When Li$_{3}$Sb in Fm$\bar{3}$m, no. 225 (+5.4% shear strain between [001] and [110]) is calculated with PBEsol+D3, the calculated band gap is 0.46 eV. As measured, unstrained Li3Sb (β, Fm-3m) has a band gap of 1.25 eV.

When HfTiO4 in I41/amd is calculated with HSE06, the calculated band gap is 5.26 eV. In experiments on HfTiO4 (orthorhombic, Pbcn), the optical gap is 3.42 eV (film, annealed, indirect allowed transition, XPS Hf:Ti 0.38:0.62, optical absorption).

When CuIr in P4/mmm, no. 123 is calculated with PBE, the bulk modulus is 228 GPa.

We ran MACE-MPA-0 (machine-learned potential) on TiVGe2 in P4/mmm and found that its formation energy is -0.21 eV per atom.

When Al$_{3}$Cu$_{2}$Ru in P4/mmm, no. 123 is calculated with PBEsol, the formation energy is -0.42 eV per atom.

When AlB2-type ScB$_{2}$ in P6/mmm, no. 191 (-1.6% biaxial strain in the (10-10) plane) is calculated with CHGNet 0.3.0 (machine-learned potential) (remark: without LO-TO splitting), the highest zone-center phonon is 603 cm⁻¹.

We ran PBEsol on TiTaC in P3m1, no. 156 (on the lattice of TaVC) and found that its density of states within about 0.2 eV of the Fermi level is 0.819 states/eV per atom, its mean Fermi velocity is 3.130 10⁵ m/s, its Drude plasma energy (mean over directions) is 4.694 eV, its Drude plasma energy (in the basal plane) is 4.794 eV, its Drude plasma energy (along c) is 4.486 eV and its resistivity times mean free path, ρλ (mean over directions) is 8.021 10⁻¹⁶ Ω m².

When HgCs$_{2}$O$_{2}$ in I4/mmm, no. 139 is calculated with PBEsol, the shear modulus (Hill average) is 9.68 GPa, the Young's modulus (Hill average) is 25.69 GPa, the elastic constant C11 is 30.16 GPa, the elastic constant C12 is 16.29 GPa and the elastic constant C13 is 21.35 GPa.

When Ruddlesden-Popper SnBa$_{2}$O$_{4}$ in I4/mmm, no. 139 is calculated with HSE06@PBE, the calculated smallest direct gap is 4.691 eV.

We ran HSE06@PBE on CaAl2Si2-type Cd$_{2}$BaAs$_{2}$ and found that its calculated smallest direct gap is 0.926 eV. Experiment gives it a band gap of 0.4 eV (CaAl2Si2-type trigonal, ceramic, four-probe electrical resistivity versus temperature).

We ran LDA on WIn$_{3}$ in Fm$\bar{3}$m, no. 225 and found that its density of states within about 0.4 eV of the Fermi level is 1.067 states/eV per atom.

When MoNb$_{3}$ in Fm$\bar{3}$m, no. 225 is calculated with RPBE (remark: doubtful: it includes the strain energy of another functional's geometry), the energy of mixing from Mo and Nb in the Im-3m structure is -51.70 meV/atom.